According to MS-B86bl, IrGa2 in Immm has an average volume per atom of 17 Å³/atom. Measurements on IrGa2 (Cmcm) find a volume of 15.32 Å³/atom (diffraction). According to r2SCAN+D3(BJ), RbTlCuAuI4 in C2 (-0.5% uniaxial strain along [100]) has an average volume per atom of 38 Å³/atom.